Compound & Symmetry & Functional & Formation energy [eV per atom] & experimental value \\
\hline
monoclinic calcium osmium vanadium oxide (Ca2OsVO6) & P21/c & r²SCAN+U & -2.54 & - \\
cubic strontium scandium osmium oxide (Sr2ScOsO6) & Fm-3m & r²SCAN & -2.78 & - \\
tetragonal strontium rhodium hydride (Sr2RhH5) & P4/nmm & PBE & -0.56 & - \\
Cs2AuSn & I-42m & PBE & -0.30 & - \\
triclinic cobalt manganese rhenium oxide (CoMn2ReO6) & P-1 & r²SCAN+U & -1.77 & - \\
orthorhombic titanium mercury nitride (Ti3HgN) & Cmcm & r²SCAN & -0.95 & - \\
tetragonal manganese rhodium phosphide (MnRhP) & P4/nmm & r²SCAN+rVV10 & -0.63 & - \\
cubic lutetium mercury fluoride (LuHgF3) & Pm-3m & HSE06 & -3.18 & - \\
C14 ZrMn2 & - & PBE & -0.17 & formation enthalpy -66.6 kJ/mol (high-temperature drop calorimetry) \\
YMg3As3 & R3m & r²SCAN+rVV10 & -1.02 & - \\
orthorhombic Fe5O3Cl9 & Amm2 & r²SCAN+U+rVV10 & -1.18 & - \\
hexagonal vanadium tin carbide (V4SnC3) & P63/mmc & PBE & -0.40 & - \\
monoclinic Sr(OH)Cl·2H2O & Cm & r²SCAN+rVV10 & -1.59 & - \\
orthorhombic NaSr3Zn5 intermetallic & Fdd2 & r²SCAN & -0.14 & - \\
orthorhombic potassium copper cobalt selenide (KCuCoSe2) & Cccm & r²SCAN & -0.66 & - \\
Ba3Ca3GaBi2 & P-62m & r²SCAN & -0.82 & - \\